Calculated properties

With r2SCAN, we obtain for ReZrN3 (space group Cmcm, #63) a bulk modulus of 311 GPa.
With r²SCAN+rVV10, we obtain for BiGaS3 (space group Pm) a net magnetic moment of 0.00 μB/atom.
Calculations on WTi7N8(100) surface (space group Fm-3m, #225) (slab: large) with RPBE yield an adsorption energy of O by RPBE of -1.00 eV.
With r2SCAN, we obtain for Gd2O2(SeO4) (space group C2/c) (remark: without LO-TO splitting) a highest zone-center phonon frequency of 882 cm-1.
With HSE06, we obtain for Zr2Sm2O5SeS (space group I4mm, #107) (remark: 4f levels left out) a computed band gap of 3.04 eV.
Calculations on Sn5Ga10ZnMg4N20H (space group P1, #1) (without spin polarization) with r2SCAN yield a density of 5.63 g/cm³, a cohesive energy of 4.14 eV/atom and a states at Fermi level of 0.041 per eV per atom.
Calculations on PtSr2O4 (space group Pbca, #61) (gap: HSE06, wavelength: 589, thickness: 500) with r²SCAN with independent particles and HSE06's gap yield a spread of the onset of absorption between polarisations of 0.55 eV, an absorption coefficient at 589 nm of 0.09 per μm, a limiting solar efficiency of a film 500 nm thick of 13.5 % and an electronic permittivity by independent particles of 5.68.
With r2SCAN, we obtain for Ga4WTiHf(112) surface (space group I-4m2, #119) a surface energy of 1.85 J/m2.
With HSE06, we obtain for CaTb6PtI12 (space group R-3) (remark: 4f levels left out) a computed least direct gap of 1.20 eV.
Calculations on Pb2Zr3C2 (space group P-3m1, #164) with r2SCAN yield a volume of 18.9 Å³/atom.
Calculations on RhSiP (space group Pmn21, #31) with r2SCAN yield a density of 5.99 g/cm³, an energy above competing phases of 123 meV/atom, a cohesive energy of 5.07 eV/atom and a states at Fermi level of 0.18 per eV per atom.
With r2SCAN, we obtain for PtNiW(210) surface (space group Pnma, #62) (without spin polarization) a surface energy of 2.38 J/m2.
With BEEF-vdW, we obtain for the silver interstitial in ReTaO6 (space group P21, #4) (remark: in a cell of 16 atoms) a volume that one added Ag atom takes up of 5.8 Å³.
Calculations on Ca6C9H9Br10Cl2 (space group P-3, #147) with r2SCAN yield a net magnetic moment of 0.00 μB/atom.
With r2SCAN, we obtain for Zr3CaC2N2 (space group R-3m, #166) a net magnetic moment of 0.00 μB/atom.
Calculations on Hf3Au2N2 (space group R-3m) with r2SCAN yield a shear modulus of 73 GPa and a Young's modulus of 194 GPa.
Calculations on a zirconium substitutional on tantalum in Ta2O5 (ditantalum pentoxide) (space group Pnma, #62) with derived from HSE06, and from the study of a defect (r²SCAN, against HSE06's band edges, with one trapped carrier's self-interaction removed) yield a distance of the dopant's acceptor level from the nearer band edge of 1.06 eV.
Calculations on Y2Po3(001) surface (space group Fddd, #70) with r2SCAN yield an ionization energy of 4.91 eV.
Calculations on BaAsO3 (space group P21/c, #14) with r2SCAN yield a volume of 19.2 Å³/atom.
With r2SCAN, we obtain for La2PbBi (space group Cmcm) a formation energy of -1.04 eV/atom.
Calculations on NaSiB (space group P63/mmc) with r2SCAN yield a density of 2.15 g/cm³, a cohesive energy of 4.02 eV/atom and a states at Fermi level of 0.072 per eV per atom.
With r2SCAN, we obtain for Fe2Mn6V7(101) surface (space group P2/m, #10) a surface energy of 2.43 J/m2.
With r2SCAN, we obtain for ZrN (zirconium(III) nitride) (space group P63/mmc, #194) a bulk modulus of 258 GPa. Experimentally, ZrN (Fm-3m) has a bulk modulus of 216 GPa (single crystal, from measured single-crystal elastic constants).
With r2SCAN, we obtain for RbY3F10 (space group Fm-3m) a net magnetic moment of 0.00 μB/atom.
With r²SCAN+D4, we obtain for the (010) surface plane of (C16H17ONSe)(C16H17O2N) (space group P1, #1) a surface energy of 0.10 J/m2.
Calculations on In14EuSiTe8Se16 (space group P1, #1) with r²SCAN+rVV10 yield a formation energy of -0.61 eV/atom.
Calculations on KNb5O8 (space group P4/m) with r2SCAN yield a volume of 12.8 Å³/atom.
Calculations on alpha-GeSe (space group Pnma) (no spin) with r²SCAN+rVV10 yield a volume of 23.6 Å³/atom. As measured, GeSe (Pnma) has a volume of 22.57 Å³/atom (diffraction).
Calculations on Zn2NiB2F14 (space group R-3, #148) with r²SCAN+rVV10 yield a volume of 11.2 Å³/atom.
With r²SCAN+rVV10, we obtain for ordered LiMg0.5Zn2.5In5Te2Se9 (space group C2, #5) a net magnetic moment of 0.00 μB/atom.
Calculations on InKH4 (space group Pnma, #62) with r2SCAN yield a computed least direct gap of 5.24 eV.
Calculations on EuICl (space group Pmmn, #59) with r²SCAN+rVV10 yield a density of 4.43 g/cm³, an energy above competing phases of 161 meV/atom and a cohesive energy of 3.94 eV/atom.